First-principles data

According to SevenNet-l3i5 (machine-learned potential), intermetallic RhCo in P$\bar{6}$m2 (remark: without LO-TO splitting) has a top optical phonon of 315 cm⁻¹.
According to EAM (force field), Fe2Co3Pt3 in P4mm (remark: without LO-TO splitting) has a top optical phonon of 284 cm⁻¹.
According to PBEsol, Cs$_{2}$FCl in R$\bar{3}$m ((0001)-plane biaxial strain: +1.2%) (remark: without LO-TO splitting) has a top optical phonon of 169 cm⁻¹.
According to PET-MAD-S 1.6 (machine-learned potential), ordered Si$_{0.5}$Ge$_{0.5}$O$_{2}$ in I4$_{1}$md (+2% strain along [001], no Poisson relaxation) (remark: without LO-TO splitting) has a top optical phonon of 877 cm⁻¹.
As measured, BP (F-43m) has a highest zone-centre phonon of 794 cm⁻¹ (zinc blende, 300 K, Raman scattering). At the PBE level, zincblende boron phosphide in F$\bar{4}$3m (remark: without LO-TO splitting) shows a top optical phonon of 799 cm⁻¹.
According to r2SCAN, intermetallic Li$_{2}$AuIn in F$\bar{4}$3m (at 5 GPa) (remark: doubtful; without LO-TO splitting) has a top optical phonon of 383 cm⁻¹.
According to SevenNet-l3i5 (machine-learned potential), TiRu in Pm-3m (on the lattice of TiFe) (remark: without LO-TO splitting) has a top optical phonon of 240 cm⁻¹.
According to PET-OMat-S (machine-learned potential), Ag3Ni3Sn2 in Pm (remark: without LO-TO splitting) has a top optical phonon of 217 cm⁻¹.
At the PBEsol level, Na2AuScF6 in Fm-3m (remark: without LO-TO splitting) shows a top optical phonon of 554 cm⁻¹.
In the lab, GaAs (F-43m) shows a highest zone-centre phonon of 268.2 cm⁻¹ (far-infrared ellipsometry). According to PET-OMat-S (machine-learned potential), cubic gallium(III) arsenide (remark: without LO-TO splitting) has a top optical phonon of 252 cm⁻¹.
At the PW91 level, indium copper oxide (InCu$_{3}$O$_{2}$) in R$\bar{3}$m ((0001)-plane biaxial strain: +1.2%) (remark: without LO-TO splitting) shows a top optical phonon of 590 cm⁻¹.
According to PBEsol, Ga2AlAs3 in Imm2 (-0.8% biaxial strain in the (001) plane) (remark: without LO-TO splitting) has a top optical phonon of 361 cm⁻¹.